{"compound": "RhPt", "space_group": "P4/nmm", "method": "PBEsol", "phonon-limited resistivity at 300 K [μΩ cm]": 7.5}
{"compound": "tetragonal LaAg₂GeSi", "space_group": "I4mm", "system": "+1.2% biaxial strain in the (001) plane", "method": "PBEsol", "remark": "without LO-TO splitting", "top optical phonon [cm-1]": 355}
{"compound": "AlB2-type ScB2", "space_group": "P6/mmm", "system": "-1.5% uniaxial strain along [0001]", "method": "r2SCAN", "density of states within about 0.2 eV of the Fermi level [states/eV per atom]": 0.272, "mean Fermi velocity [10⁵ m/s]": 6.365, "energy relative to the unstrained cell [meV/atom]": 2.773, "uniaxial stress, positive in tension [GPa]": -6.004}
{"compound": "tetragonal MgB₂GeN₄", "space_group": "I4̄2m", "system": "+2.4% uniaxial strain along [100], other dimensions held", "method": "r2SCAN", "remark": "without LO-TO splitting", "top optical phonon [cm-1]": 918}
{"compound": "orthorhombic La₂PtAg₃ intermetallic", "space_group": "Pmm2", "method": "PET-OMat-S (machine-learned potential)", "highest zone-centre vibration of the computed cell [cm⁻¹]": 164.3}
{"compound": "ScCu2O4", "space_group": "I41/a", "method": "HISS", "volume [Å³/atom]": 9.8}
{"compound": "H3SBr", "space_group": "R3m", "method": "rVV10", "computed smallest direct gap [eV]": 4.187}
{"compound": "tetragonal LiNaMoSe₄ (lithium sodium molybdenum selenide)", "space_group": "I4̄", "method": "r2SCAN", "density [g/cm³]": 3.254, "mean distance to the nearest neighbour [Å]": 2.435, "lattice constant a [Å]": 6.403, "lattice constant c [Å]": 11.00, "mean distance from the Se site to its 2 nearest neighbours [Å]": 2.441}
{"compound": "rhombohedral Mg₃S₂Se", "space_group": "R3m", "method": "PBEsol", "static permittivity": 7.0}
{"compound": "tetragonal Y₂VAsO₈", "space_group": "I4̄m2", "method": "r2SCAN", "lattice constant a [Å]": 7.098, "lattice constant c [Å]": 6.292, "density [g/cm³]": 4.522, "mean distance to the nearest neighbour [Å]": 1.798, "mean distance from Y to its 8 nearest neighbours [Å]": 2.364}
{"compound": "orthorhombic CaHOF", "space_group": "Pmn2₁", "method": "PBEsol", "volume [Å³/atom]": 11.9}
{"compound": "orthorhombic ordered Mg₀.₈Zn₀.₂O", "space_group": "Immm", "system": "at 2 GPa", "method": "B3LYP", "computed smallest direct gap [eV]": 5.997}
{"compound": "BaWF6", "space_group": "R-3m", "method": "optB88-vdW", "remark": "doubtful: it relaxed to a cell whose proportions differ from the given one's by over 8%", "volume [Å³/atom]": 15.2}
{"compound": "cubic lithium tetraselenophosphate", "space_group": "P4̄3m", "method": "PBEsol", "lowest optical phonon at the zone centre (negative if imaginary) [cm⁻¹]": 54.79, "mean electronic relative permittivity": 3.210, "mean lattice thermal conductivity at 300 K [W/(m K)]": 1.937, "mean lattice thermal conductivity at 300 K with a single isotope of each element [W/(m K)]": 1.955, "long-wavelength refractive index (mean over directions)": 1.792, "birefringence (extraordinary less ordinary index)": 0.000}
{"compound": "NaInW2O8", "space_group": "P-3m1", "method": "PET-OMat-S (machine-learned potential)", "remark": "without LO-TO splitting", "top optical phonon [cm-1]": 951}
{"compound": "LuScCCl2", "space_group": "P2/m", "method": "HSE06+D3(BJ)", "bulk modulus [GPa]": 53}
{"compound": "rhombohedral NaCuAl₂O₄ (sodium copper aluminum oxide)", "space_group": "R3̄m", "system": "1 + 1 superlattice", "method": "r2SCAN", "reflectance at 589 nm [%]": 10.48, "refractive index at 589 nm": 1.958, "extinction coefficient at 589 nm": 0.006, "refractive index at 193 nm": 1.781, "extinction coefficient at 193 nm": 0.382, "onset of strong absorption (10 per μm) [eV]": 3.463}
{"compound": "zinc-blende CdSe", "space_group": "F-43m", "system": "+1% biaxial strain in the (110) plane", "measured": "unstrained CdSe (P63mc): thermal conductivity = 4.53 W/(m K) (295 K)", "method": "PBEsol", "lowest optical phonon at the zone centre (negative if imaginary) [cm⁻¹]": 164.3, "mean lattice thermal conductivity at 300 K [W/(m K)]": 9.261, "mean lattice thermal conductivity at 300 K with a single isotope of each element [W/(m K)]": 9.588}
{"compound": "ScCuNiSn", "space_group": "F-43m", "method": "HSE06", "lowest optical phonon at the zone centre (negative if imaginary) [cm⁻¹]": 112.1}
{"compound": "MoInZn2", "space_group": "P4/mmm", "method": "r2SCAN", "volume [Å³/atom]": 17.2}
{"compound": "tetragonal TiV₃Ru₄ intermetallic", "space_group": "P4/mmm", "method": "HSEsol", "density of states within about 0.2 eV of the Fermi level [states/eV per atom]": 0.827}
{"compound": "trigonal Cu₃In₂ intermetallic", "space_group": "P3̄m1", "system": "on the lattice of Ag3In2", "method": "WC", "density of states within about 0.2 eV of the Fermi level [states/eV per atom]": 0.311}
{"compound": "rhombohedral NaRb₂TlCl₆ (sodium rubidium thallium chloride)", "space_group": "R3̄", "method": "GW (G₀W₀@r2SCAN)", "computed band gap [eV]": 4.58}
{"compound": "low-pressure magnesium boronitride", "system": "+3% uniaxial strain along [1-100]", "method": "PBEsol", "remark": "without LO-TO splitting", "top optical phonon [cm-1]": 1804}
{"compound": "hexagonal Li₃Lu₃Zn₂Ag intermetallic", "space_group": "P6̄2m", "method": "vdW-DF-cx", "remark": "doubtful: it includes the strain energy of another functional's geometry", "energy of formation [eV/atom]": -0.14}
{"compound": "ScInS2", "space_group": "R3m", "method": "r2SCANh", "computed smallest direct gap [eV]": 2.340}
{"compound": "InGa4PSb4", "space_group": "I-4", "method": "PET-MAD-S 1.6 (machine-learned potential)", "elastic constant C44 [GPa]": 38.54, "Poisson's ratio (Hill average)": 0.252, "Vickers hardness (empirical estimate) [GPa]": 4.525, "longitudinal speed of sound in a polycrystal [km/s]": 4.083, "transverse speed of sound in a polycrystal [km/s]": 2.351, "elastic Debye temperature [K]": 256.2}
{"compound": "YRuSi", "space_group": "P4/nmm", "method": "PBEsol", "resistivity times mean free path, ρλ (in the basal plane) [10⁻¹⁶ Ω m²]": 15.76, "resistivity times mean free path, ρλ (along c) [10⁻¹⁶ Ω m²]": 16.06, "Poisson's ratio (Hill average)": 0.266, "longitudinal speed of sound in a polycrystal [km/s]": 5.524, "transverse speed of sound in a polycrystal [km/s]": 3.118, "elastic Debye temperature [K]": 388.7}
{"compound": "hexagonal tantalum(III) nitride", "space_group": "P6̄2m", "system": "-1.6% biaxial strain in the (0001) plane", "method": "PBEsol", "density of states within about 0.2 eV of the Fermi level [states/eV per atom]": 0.095, "energy relative to the unstrained cell [meV/atom]": 13.06, "mean in-plane stress, positive in tension [GPa]": -11.86}
{"compound": "monoclinic Ga₂AlAsTe₃", "space_group": "Cm", "method": "PET-OMAD-S (machine-learned potential)", "energy of formation [eV/atom]": -0.31}
{"compound": "tetragonal HfGa₂Al intermetallic", "space_group": "I4/mmm", "system": "on the lattice of TaGa2Al", "method": "PBEsol", "computed band gap [eV]": 0.00}
{"compound": "Sn3S3Se2Te", "space_group": "P3m1", "method": "rVV10", "density of states within about 0.2 eV of the Fermi level [states/eV per atom]": 0.211, "shear modulus (Hill average) [GPa]": 14.42, "Young's modulus (Hill average) [GPa]": 37.88, "elastic constant C11 [GPa]": 83.37, "elastic constant C12 [GPa]": 33.90, "elastic constant C13 [GPa]": 19.65}